[PBE] PbBi2SnO6 in #155, at a pressure of 6 GPa (remark: doubtful): effective mass of electrons = 1.33 m0
[GLLB-SC] Hf3TiSe8, sheet: effective mass of electrons = 0.46 m0
[LAK] In4AlN2As3 in #5: effective mass of electrons = 0.05 m0
[PBE+D3] defect chalcopyrite CdGa2Se4: effective mass of electrons = 0.14 m0; vs measured: electron mass 0.14 m_e (single crystal, 13 K, analysis of measured exciton spectra)
[r²SCAN+rVV10] Ga4PAs3 in #7: effective mass of electrons = 0.08 m0; vs measured: GaP0.25As0.75 (alloy, F-43m): electron mass 0.15 m_e (5.7e+18 carriers per cm³, 300 K, n-type, reflectivity and Faraday rotation)
[LDA] Ge8SSe3Te4 in Pm, +0.8% uniaxial strain along [010]: effective mass of electrons = 0.24 m0
[PBE] Zn4GeSiO8 in I-4: effective mass of electrons = 0.29 m0
[r2SCAN] Th2N2Se in #139, fixed Th2N2Te cell (remark: doubtful): effective mass of electrons = 0.38 m0
[optB88-vdW] WMoS3Se in #156, (0001) plane strained biaxially by -1%: effective mass of electrons = 0.59 m0
[PBE] tetragonal CaTiO3 in #140, -1% [110] uniaxial strain (remark: doubtful): effective mass of electrons = 0.79 m0
[PBE+D3(BJ)] Si2GeO6 in #21, (100) plane strained biaxially by -2%: effective mass of electrons = 0.54 m0
[LAK] La4Y2O9 in #12, (001) plane strained biaxially by +3%: effective mass of electrons = 1.52 m0